DFT results

We ran PBEsol on CePtSi (I41md, tetragonal) and found that its density of states N(E) averaged over approximately EF ± 0.2 eV is 1.681 states/eV per atom. We ran HSE06 on C4H14Cl2CoN2O6 (P21/c) and found that its calculated E_gap is 4.9 eV. We ran GFN1-xTB (tight binding) on PtAg15 (P-6m2) (remark: without LO-TO splitting) and found that its top zone-centre optical mode is 165 cm^-1. We ran r2SCAN+rVV10 on Ge2PtSe2Te2 (C2/m) (remark: doubtful: so small a gap may close between the k-points) and found that its calculated E_gap is 0.1 eV. We ran OFR2 on AgMnSi (P4/nmm) (remark: doubtful: it includes the strain energy of another functional's geometry) and found that its formation energy is 0.0 eV/atom. We ran HSE06 on KCN5O2 (Cc, monoclinic) ((001) biaxial strain, ε = -1%) and found that its calculated minimum direct band gap is 4.354 eV, its E_strained − E_unstrained is 0.443 meV/atom and its average in-plane stress (σxx + σyy)/2 (tensile > 0) is -0.214 GPa. When In2B2Al3As7 (R3m, rhombohedral) ((0001) biaxial strain, ε = -2%) is calculated with r²SCAN, the a-axis lattice constant is 3.857 angstrom, the cell parameter along the c axis is 69.07 angstrom, the ρ_calc is 4.795 g/cc, the average nearest-neighbor distance ⟨dNN⟩ is 2.312 angstrom, the shortest B–X distance (X in the first shell) is 2.055 angstrom and the longest B–X distance (X = first-shell neighbor) is 2.079 angstrom. We ran DD-PBE0 on Cs2TlAlCl6 (Fm-3m, cubic) ((111)-plane biaxial strain: +1.5%, cell clamped out of plane) and found that its calculated minimum direct band gap is 6.528 eV. We ran rev-vdW-DF2 on SnGe2SSe5 (Cm) (+1.6% biaxial strain in the (001) plane) and found that its atomic volume is 24 Å³ per atom. When CoCu2Al4 (C2/m, monoclinic) ((001) biaxial strain, ε = +2%) is calculated with MACE-MPA-0 (machine-learned potential), the atomic volume is 14 Å³ per atom. We ran LDA on GaMnIr2 (P4/mmm, tetragonal) (120° spin spiral) and found that its magnetic moment per atom is 0.0 Bohr magnetons per atom. When TiReS3Se (R3m, rhombohedral) is calculated with r2SCAN+D3(BJ), the K0 is 56 GPa. We ran r2SCAN+D3(BJ) on C2H8IN (C2/m, monoclinic) (under an applied pressure of 4.5 GPa) and found that its lowest Γ-point phonon frequency excluding acoustic modes (imaginary reported as negative) is 25.24 cm^-1. We ran PBEsol on HfAuSi2 (P4/nmm) and found that its density of states N(E) averaged over approximately EF ± 0.2 eV is 0.377 states/eV per atom. We ran SCAN on YLiO2 (P63/mmc, hexagonal) and found that its atomic volume is 15 Å³ per atom. In experiments on YLiO2 (P21/c), the volume is 12.87 Å³/atom (diffraction). When Y3Al5O12 (Ia-3d, cubic) (cell parameters taken from Y3Fe5O12) is calculated with SevenNet-0 (machine-learned potential), the lowest Γ-point phonon frequency excluding acoustic modes (imaginary reported as negative) is 49.97 cm^-1.